First-principles data

Compound, Space group, Theory, Volume [Å³/atom], experiment
NaInSe2, R-3m, AM05, 24.1, volume = 23.79 Å³/atom (diffraction)
cubic boron arsenide, F-43m, revPBE+D3, 13.3, volume = 13.63 Å³/atom (diffraction)
LiCa3OsO6, R-3c, optB88-vdW, 12.1, "volume = 12.17 Å³/atom (290 K, diffraction)"
Be (beryllium), P6_3/mmc, PBE+D3, 7.4, volume = 8.11 Å³/atom (diffraction)
NdFeO3 (neodymium orthoferrite), Pnma, optB86b-vdW, 11.8, "volume = 11.82 Å³/atom (293 K, diffraction)"
Zn4Si2O7(OH)2·H2O, Imm2, rVV10, 11.9, volume = 11.53 Å³/atom (diffraction)
beta-strontium cyanamide, -, LDA, 16.2, "volume = 17.12 Å³/atom (293 K, diffraction)"
Ru2TiGe, Fm-3m, PBEsol, 13.6, -